{"formula": "Heusler TiCu2Al", "case": "-1.5% [110] uniaxial strain", "xc": "DFT-LDA", "volume [Å³ per atom]": 13, "observed": "unstrained TiCu2Al (Fm-3m): volume = 13.66 Å³/atom (diffraction)"}